Computed values

C54 TiSi2 [Fddd], (001) surface, 6.3 Å film; PW91 (remark: doubtful: it includes the strain energy of another functional's geometry); specific surface energy 1.80 J m⁻²
FeIrAl2 (110) [Fm-3m, No. 225], d_slab = 6.2 Å; PBEsol; work function Φ 4.85 eV
dhcp palladium (10-10), d_slab = 9.5 Å; PBEsol; mean nearest-neighbour (NN) spacing 2.691 Å; z_max − z_min of the slab's atomic positions 8.060 Å; minimum interatomic distance 2.685 Å
Mg5ZnO6 (100) [C2/m, No. 12], d_slab = 19.0 Å; PBEsol; ionization energy 4.97 eV
B4P3N [P-43m]; PBEsol; E_f -0.33 eV per atom
ferroelectric orthorhombic hafnium oxide (010), d_slab = 15.2 Å; PBE; mean nearest-neighbour (NN) spacing 2.065 Å; z_max − z_min of the slab's atomic positions 14.34 Å; minimum interatomic distance 1.965 Å
CoMn [Pm-3m]; PBEsol; magnetization M 2.00 μ_B/atom
Zr2MoWO10 [Cm]; r2SCAN (remark: doubtful); me* 1.12 m0
hcp Ir [P63/mmc], (10-10) surface, 9.4 Å film; vdW-DF-C09; specific surface energy 3.36 J m⁻²
SrPd2As2 [I4/mmm], Ba substituting for Sr, 1 in 5; PBE; ΔE_sub 0.09 eV
Ga2AlN3 [Cm, No. 8], S_N (site 5 of 6), with 16.7% sulfur; SCAN; computed largest Eg near the Fermi energy 1.957 eV; computed electronic gap between occupied and empty levels 0.000 eV [experiment: Ga2AlN3 (alloy, P63mc): band gap = 4.09 eV (film, photoluminescence peak)]
Ag [R-3m], (0001) surface, 4.7 Å film; revPBE; work function Φ 4.29 eV [experiment: Ag (Fm-3m): work function = 4.74 eV]
Ga2AlP2As (11-20) [P3m1, No. 156], d_slab = 3.9 Å; PBE0@PBE; computed band gap 3.29 eV
TiMo3C2N2 [P-3m1, No. 164]; PBEsol; average DOS within approximately ±0.4 eV of the Fermi level 0.357 states/eV per atom
GaAlPAs [Pmm2, No. 25], neutral v_P (site 2 of 3), 24-atom simulation cell; r2SCAN (remark: doubtful: the cells may differ in a second way, such as a distortion that only some of them made, so their differences needn't come from the stated change); avg. 1NN radial relaxation around the defect (+ outward, − inward) -0.111 Å; largest displacement magnitude among host-lattice atoms 0.785 Å
orthorhombic nickel germanide (001), d_slab = 8.6 Å; PBEsol; average DOS within approximately ±0.2 eV of the Fermi level 0.486 states/eV per atom